At the GGA-PBEsol level, ordered Ga0.5Al0.5N (P3m1) shows a volume of 11 Å³/atom.
According to MACE-MPA-0 (machine-learned potential), In2Al2PNSb2 (P3m1) (superlattice, 1/1 stacking) has a volume of 25 Å³/atom.
According to rev-vdW-DF2, TiMoSSe2Te (Pm) (superlattice, 1/1 stacking) has a volume of 22 Å³/atom.
According to GGA-PBE, MnP-type PdSi (Pnma) has a volume of 15 Å³/atom. In the lab, it shows a volume of 14.65 Å³/atom (diffraction).
According to PBE+D3(BJ), ordered Mo0.5W0.5SSe (P-6m2) (superlattice, 1/1 stacking) has a volume of 19 Å³/atom.
At the MEAM (force field) level, NiPd (P-3m1) (superlattice, 4/4 stacking) shows a volume of 13 Å³/atom.
According to LDA, HfVSiGe (Pmm2) has a volume of 15 Å³/atom.
According to LDA, FeCoNi2B4 (Pmm2) (superlattice, 1/1 stacking) has a volume of 8 Å³/atom.
According to GGA-PBE, Pt3Sn2TeS (R3m) has a volume of 22 Å³/atom.
At the MEAM (force field) level, hcp Co shows a volume of 11 Å³/atom. Measurements on it find a volume of 11.08 Å³/atom (diffraction).
At the MACE-MPA-0+D3(BJ) (machine-learned potential) level, CuAu-ordered AgInS2 shows a volume of 24 Å³/atom. Experimentally, AgInS2 (R-3m) has a volume of 19.76 Å³/atom (diffraction).
At the SevenNet-l3i5 (machine-learned potential) level, CaPbCl4 (R-3m) (2 + 2 superlattice) shows a volume of 28 Å³/atom.
At the PET-OMat-S (machine-learned potential) level, ordered TaMo0.5W0.5N2 (P-6m2) (superlattice, 2/2 stacking) shows a volume of 11 Å³/atom.
At the LDA level, Pt2NiPdGe4 (Pm) (superlattice, 1/1 stacking) shows a volume of 15 Å³/atom.
At the GGA-PBEsol level, EuIn2Ge2 (P4mm) shows a volume of 28 Å³/atom.
According to GGA-PBEsol, TiSiO4 (Cmmm) has a volume of 9 Å³/atom.
According to MACE-MPA-0 (machine-learned potential), Ni2SnBi (P-3m1) (superlattice, 2/2 stacking) has a volume of 19 Å³/atom.
According to PBE+D3(BJ), NbWS2Te2 (P3m1) has a volume of 21 Å³/atom.
At the GGA-PBE level, ZrN (P6_3/mmc) shows a volume of 12 Å³/atom. When ZrN (Fm-3m) is measured, the volume is 11.99 Å³/atom (diffraction).
At the GFN1-xTB (tight binding) level, WSeS (P-3m1) (superlattice, 2/2 stacking) shows a volume of 18 Å³/atom.
According to GGA-PBE, In6N2P2SbAs (P3m1) (1 + 1 superlattice) has a volume of 25 Å³/atom.
According to GGA-PBE, ordered CoNiSi0.5Ge1.5 (P1) (superlattice, 2/2 stacking) has a volume of 13 Å³/atom.
At the GGA-PBEsol level, ordered AlP0.5As0.25Sb0.25 (I-4) shows a volume of 23 Å³/atom.
At the rigid-ion Morse (force field) level, BaSrTiSnO6 (P4/mmm) (superlattice, 2/2 stacking) shows a volume of 13 Å³/atom.